Ag4 K1 Nb2 S8 Tl1 (No. 6) / vdW-DF3-opt2 / theoretical band gap: 1.73 eV
Cu3 In1 (No. 221), in the unit cell of Cu3Al / HSE06 / theoretical band gap: 0.00 eV
wolframite-type MgWO4 (P2/c), +3.38% shear strain between [100] and [010] / HSEsol / theoretical band gap: 4.80 eV; vs observed: unstrained MgWO4 (wolframite, P2/c): band gap 4.06 eV (direct, optical absorption)
yttrium niobate (No. 13), in the unit cell of InNbO4 / evGW0@r2SCAN / theoretical band gap: 5.61 eV; vs observed: unstrained YNbO4 (monoclinic fergusonite, C2/c): band gap 4.55 eV (powder, UV-vis diffuse reflectance)
Au1 Ni1 P2 Sr2 (No. 187) / HISS / theoretical band gap: 0.00 eV
O2 Sc4 Se1 Sn1 (No. 187) / r²SCAN / theoretical band gap: 0.00 eV
As4 Be1 Ge2 Zn1 (No. 82) / vdW-DF3-opt2 / theoretical band gap: 0.44 eV
Cd1 Te4 Zn3 (No. 6) / WC / theoretical band gap: 0.87 eV
Ba2 Bi1 O6 Ta1 (No. 148), ε_biax = +2% in the (10-10) plane / WC (remark: doubtful: the cells may differ in a second way, such as a distortion that only some of them made, so their differences needn't come from the stated change) / theoretical band gap: 2.41 eV; vs observed: Ba2 Bi1 O6 Ta1 (R-3): band gap 3.2 eV (film, 40 nm, optical absorption)
Rh1 Zn1 Zr2 (No. 225) / LAK / theoretical band gap: 0.00 eV
As4 Be5 Ca1 (No. 164) / HSEsol / theoretical band gap: 0.86 eV
Re1 Rh2 (No. 63), ε_biax = -2% in the (010) plane / HSE06 / theoretical band gap: 0.00 eV
Au2 Ga2 La1 (No. 139) / HSE06 / theoretical band gap: 0.00 eV
NiAs-type titanium monoselenide, ε_biax = +2% in the (11-20) plane / LDA / theoretical band gap: 0.00 eV
Cs1 K1 Li4 Rb2 Te4 (No. 107) / r²SCAN / theoretical band gap: 2.86 eV
HfCoGe2 (P4/nmm), +4.5% biaxial strain in the (110) plane / LDA / theoretical band gap: 0.00 eV
Al1 As1 In1 P1 (No. 156), -1.5% axial strain in the [1-100] direction / DSH / theoretical band gap: 2.08 eV
Pd1 Ti2 Zr1 (No. 123) / HISS / theoretical band gap: 0.00 eV
Mo3 Ta1 Ti2 (No. 123) / MS-B86bl / theoretical band gap: 0.00 eV
Fe3 Ni2 Pt1 (No. 65) / HSE06 / theoretical band gap: 0.00 eV
Al1 Ni4 Y1 (No. 65) / GAM / theoretical band gap: 0.00 eV
Pb4 Sn1 Te5 (No. 166), ε_biax = -1% in the (0001) plane / HSEsol / theoretical band gap: 0.76 eV; vs observed: Pb0.8Sn0.2Te (alloy, Fm-3m): band gap 0.21 eV (300 K, p-type, near-surface region, from extrapolation of capacitance curve, electrolyte capacitance-voltage)
Cd1 Mg1 O3 Zn1 (No. 160) / GW (G0W0 from r2SCAN) / theoretical band gap: 1.98 eV
Cl2 K1 Tl1 (No. 166) / HSE06 / theoretical band gap: 4.71 eV
Cs4 S1 Se1 (No. 166) / RS-DDH / theoretical band gap: 3.70 eV
NaBiS2 (R-3m) / PBEsol / theoretical band gap: 1.39 eV; vs observed: NaBiS2 (alloy, Fm-3m): band gap 1.4 eV (nanostructure, optical absorption)
TiOsTe (F-43m) / QSGW / theoretical band gap: 1.10 eV
As2 Ga5 In1 N4 (No. 1) / HSE06 / theoretical band gap: 0.00 eV
Bi1 In2 S6 Sb1 (No. 6) / DD-r2SCANH / theoretical band gap: 1.65 eV
Cs4 Pb1 Sb4 Sn3 (No. 156), ε_biax = -1.6% in the (10-10) plane / HSE06 / theoretical band gap: 0.49 eV
Mo1 O6 W1 (No. 35) / SG4 / theoretical band gap: 1.09 eV
magnesium metasilicate (No. 72), [001]–[010] shear strain: +1.12% / GW (G0W0 from r2SCAN) / theoretical band gap: 7.38 eV; vs observed: unstrained MgSiO3 (enstatite, Pbca): band gap 8.8 eV (300 K, normal-incidence specular reflectance)